DFT results

DFT-PBEsol predicts that a 2D slab of Cr2AsPS8 has a CBM depth below vacuum of 5.61 eV.

When the (110) surface of ZnSe (F-43m) is measured, the electron affinity is 4.12 eV ((110) face, photoemission ionisation energy minus band gap). DFT-r2SCAN predicts that the (110) surface plane of zinc monoselenide (ZnSe) (11.9 Å slab) has a CBM depth below vacuum of 3.70 eV.

DFT-PBEsol gives the (010) SnSi5 surface (Imm2) (H-terminated 5.9 Å slab) an excess energy per unit surface area vs. the bulk and free H2 molecules of 0.182 J/m^2.

DFT (LDA) gives a sheet of α-MoCl3 (C2/m) (2 layers) a largest local magnetic moment (spin contribution) of 0.000 μB.

PET-OMat-S (machine-learned potential) predicts that SnSi2CGe2 (Imm2) has a lowest zone-centre optic mode frequency (negative when imaginary) of 102.1 cm⁻¹.

rev-vdW-DF2 gives Bi4Se4I3Br (Pm) a mh* (harmonic average over directions) of 0.852 mₑ.

DFT-PBE gives the (110) surface of MoReS2Te2 (Imm2) (15.1 Å film) a density of states within about 0.2 eV of the Fermi energy of 0.302 states/eV per atom.

DFT-PBE gives Lu2InSbO6 (R3) an average volume per atom of 14.3 Å3/atom.

DFT-PBEsol gives the (001) scheelite hafnium germanate surface (5.2 Å slab) a specific surface energy of 1.14 J/m^2.

DFT-PBE predicts that the (010) Sb4Se3Te3 surface (C2/m) (4.2 Å slab) has an ionization potential (IP) of 5.13 eV.

SCAN gives SnGe (Imm2) (remark: doubtful) a density of states within about 0.4 eV of the Fermi energy of 0.120 states/eV per atom.

As measured, Li3N (P6/mmm) has a formation enthalpy of -164.4 kJ/mol (298 K). PET-OMat-S (machine-learned potential) predicts that alpha-trilithium nitride has an E_form of -0.43 eV atom⁻¹.

SevenNet-l3i5 (machine-learned potential) gives Al8AsP7 (P3m1) an arithmetic mean of the Voigt and Reuss shear moduli of 39.65 GPa, a Young's modulus E in the Hill approximation of 102.7 GPa, a highest Gamma-point phonon wavenumber of the calculated cell of 404.7 cm⁻¹, an AlAs–AlP mixing energy (P63mc endmembers as reference) of -0.045 meV per atom, a νH of 0.295 and a hardness (Vickers, empirical estimate) of 5.988 GPa.

DFT-PBE gives the (11-20) wurtzite zinc telluride surface (P6_3mc) (4.4 Å slab) a ⟨dNN⟩ of 2.587 Å, a vertical distance between the film's topmost and bottommost nuclei of 2.588 Å and a separation of the closest pair of atoms of 2.587 Å.

DFT-PBE predicts that SnGe2O6 (C2) has an average volume per atom of 15.7 Å3/atom.

DFT-PBEsol gives a neutral S-on-Sn antisite (6-fold site) in Sn2SO3 (R-3m) (24-atom cell, from the pure elements) a defect formation energy of 3.72 eV.